With DFT (PBEsol), we obtain for strontium lead titanium oxide (Sr$_{2}$PbTiO$_{6}$) (space group Amm2) a volume of 14 Å³/atom.
With DFT (PBE), we obtain for In$_{3}$PAsBi (space group Pm) (-0.8% isotropic strain within the (001) plane) a volume of 31 Å³/atom.
With DFT (PBE), we obtain for intermetallic PtAl (space group R$\bar{3}$m) a volume of 15 Å³/atom.
Calculations on yttrium scandium oxide (YScO$_{3}$) (space group R3c) with SevenNet-0 (machine-learned potential) yield a volume of 13 Å³/atom.
With CHGNet 0.3.0 (machine-learned potential), we obtain for Ge$_{2}$TeSe (space group R3m) (-2% isotropic strain within the (0001) plane) a volume of 25 Å³/atom.
With rigid-ion Morse (force field), we obtain for barium strontium titanium oxide (BaSrTi$_{2}$O$_{6}$) (space group Fm$\bar{3}$m) (-2% isotropic strain within the (111) plane) a volume of 12 Å³/atom.
With DFT (PBEsol), we obtain for Ba2Ca3As2O2 (space group I4/mmm) a volume of 24 Å³/atom.
In experiments on YTaO4 (P2/c), the volume is 12.25 Å³/atom (diffraction). Calculations on yttrium tantalum oxide (YTaO$_{4}$) (space group P$\bar{4}$m2) with MACE-MPA-0 (machine-learned potential) yield a volume of 12 Å³/atom.
Calculations on Ti4Ge3C (space group P-43m) with PET-MAD-S 1.6 (machine-learned potential) yield a volume of 21 Å³/atom.
Calculations on CsPbBr$_{2}$Cl (space group P4/mmm) (-0.8% isotropic strain within the (100) plane) with DFT (PBEsol) yield a volume of 38 Å³/atom.
Calculations on intermetallic Cr$_{5}$Ga$_{11}$Al$_{2}$ (space group Amm2) with DFT (PBE) yield a volume of 15 Å³/atom.
Calculations on Pt2Ge (space group P63/mmc) with DFT (PBEsol) (remark: doubtful: it relaxed to a cell whose proportions differ from the given one's by over 8%) yield a volume of 15 Å³/atom.
Measurements on Na3MnCPO7 (P21/m) find a volume of 12.01 Å³/atom (300 K, diffraction). With MACE-MPA-0 (machine-learned potential), we obtain for sidorenkite (Na$_{3}$MnCPO$_{7}$) a volume of 13 Å³/atom.
With r2SCAN meta-GGA, we obtain for YScAlInN4 (space group Cm) (-2.4% uniaxial strain along [001]) a volume of 12 Å³/atom.
Calculations on intermetallic Mg$_{2}$Pd (space group P6$_{2}$22) with PET-OMat-S (machine-learned potential) yield a volume of 19 Å³/atom.
When unstrained HfO2 (P21/c) is measured, the volume is 11.53 Å³/atom (diffraction). With DFT (PBE), we obtain for t-HfO$_{2}$ (uniaxially strained by +0.5% along [001]) a volume of 11 Å³/atom.
With MACE-MPA-0 (machine-learned potential), we obtain for MgZnGe$_{2}$Sb$_{4}$ (space group I$\bar{4}$) a volume of 31 Å³/atom.
Calculations on Cs$_{2}$CdSeSO$_{6}$ (space group R3m) (under 1.5 GPa) with LAK yield a volume of 18 Å³/atom.
With PET-OMat-S (machine-learned potential), we obtain for K$_{2}$BiSbS$_{4}$ (space group C2/m) a volume of 27 Å³/atom.
With PBE+U, we obtain for potassium sodium chromium oxide (K$_{2}$NaCr$_{8}$O$_{17}$) (space group Cm) a volume of 13 Å³/atom.
With DFT (PBEsol), we obtain for sodium yttrium lead oxide (NaYPb$_{2}$O$_{6}$) (space group P4/mmm) (under 4 GPa) a volume of 14 Å³/atom.
As measured, CdO (Fm-3m) has a volume of 12.94 Å³/atom (diffraction). Calculations on zinc-blende CdO with DFT (PBE) yield a volume of 17 Å³/atom.
In the lab, MgO (Fm-3m) shows a volume of 9.34 Å³/atom (diffraction). With r2SCAN meta-GGA, we obtain for B3 MgO a volume of 12 Å³/atom.
With DFT (PBEsol), we obtain for indium gallium aluminum arsenide (InGaAlAs$_{3}$) (space group P1) a volume of 25 Å³/atom.